Nb2MoRu (Fm-3m) | r2SCAN | atomic volume 16.2 Å³ per atom
MgZn2S3 (P3m1) | PBEsol | atomic volume 20.3 Å³ per atom
Mo2Cr3Fe (R-3m), -1.5% uniaxial strain along [11-20] | PET-OMat-S (machine-learned potential) | atomic volume 12.8 Å³ per atom
tetragonal NbAs (niobium arsenide) (I4_1md), -1% biaxial strain parallel to (110) | LDA | atomic volume 16.6 Å³ per atom; vs measured: unstrained NbAs (I41md): volume = 17.39 Å³/atom (diffraction)
tetragonal Mn3Pb (P4mm) | LDA | atomic volume 13.9 Å³ per atom
orthorhombic MoPAs (Cmc2_1), -0.75% biaxial strain parallel to (001) | r2SCAN | atomic volume 15.7 Å³ per atom
rhombohedral NaLiSn2Br6 (R3) | MS0 | atomic volume 31.6 Å³ per atom
hexagonal BaZnOTe (P6_3mc) | SCAN | atomic volume 25.7 Å³ per atom
rhombohedral Al7As5Sb2 (R3m), P = 6 GPa | HSE06 | atomic volume 22.9 Å³ per atom
orthorhombic Ba5Se4Te (Immm) | r2SCAN | atomic volume 38.2 Å³ per atom
tetragonal Mg4NbS5 (I4/m) | MACE-MPA-0 (machine-learned potential) | atomic volume 17.5 Å³ per atom
orthorhombic Ca2BiSb2 (Immm) | r2SCAN | atomic volume 30.5 Å³ per atom
trigonal Sc6O (P-31m), -4.5% axial strain in the [0001] direction | r2SCAN | atomic volume 20.5 Å³ per atom
thortveitite-type scandium disilicate, -0.5% axial strain in the [001] direction | optB86b-vdW | atomic volume 11.6 Å³ per atom; vs measured: unstrained Sc2Si2O7 (C2/m): volume = 11.47 Å³/atom (diffraction)
SnGe (Imm2) | GFN1-xTB (tight binding) | atomic volume 28.3 Å³ per atom
tetragonal Ga4NAs2Sb (I-4) | SevenNet-l3i5+D3(BJ) (machine-learned potential) | atomic volume 20.3 Å³ per atom
SrRhGe2Si (I4mm) | SevenNet-0 (machine-learned potential) | atomic volume 19.8 Å³ per atom
PdSnIn2 (Cmmm) | LDA (remark: doubtful: it relaxed to a cell whose proportions differ from the given one's by over 8%) | atomic volume 23.1 Å³ per atom
orthorhombic MgGaPO (Pca2_1) | r2SCAN | atomic volume 16.0 Å³ per atom
tetragonal Sr2AgGa (P4/mmm) | MACE-MPA-0 (machine-learned potential) | atomic volume 30.5 Å³ per atom
orthorhombic HfTiNi2W2 (Imm2) | PBEsol | atomic volume 15.1 Å³ per atom
InGaPSb (P3m1), -2% biaxial strain in the (0001) plane | PET-OMat-S (machine-learned potential) | atomic volume 27.7 Å³ per atom
rhombohedral HgIn4As4S (R3m) | SevenNet-0+D3(BJ) (machine-learned potential) | atomic volume 28.0 Å³ per atom
moganite (silica) (C2/c), +0.5% biaxial strain parallel to (010) | BKS (force field) (remark: doubtful) | atomic volume 12.2 Å³ per atom; vs measured: unstrained SiO2 (C2/c): volume = 12.67 Å³/atom (298 K, diffraction)
orthorhombic K4Na3LiS2Se2 (Fmm2) | LDA | atomic volume 24.4 Å³ per atom
tetragonal Na2SbO3F (I4mm) | SevenNet-0 (machine-learned potential) | atomic volume 13.6 Å³ per atom
IrRhPt10 (I4/mmm), at 3 GPa | HSEsol | atomic volume 14.4 Å³ per atom
LiAgCu (P3m1) | SevenNet-l3i5 (machine-learned potential) | atomic volume 14.9 Å³ per atom
trigonal Ga2BAs3 (P3m1) | r2SCAN | atomic volume 19.7 Å³ per atom
tetragonal AuCd4 (I4/mmm) | r2SCAN | atomic volume 20.7 Å³ per atom
C15 HfV2 (Fd-3m) | rMS-RPBEl | atomic volume 16.1 Å³ per atom; vs measured: volume = 16.80 Å³/atom (diffraction)
rhombohedral CdZn4SeTe4 (R3m), +2.4% biaxial strain parallel to (10-10) | Stillinger-Weber (force field) | atomic volume 28.9 Å³ per atom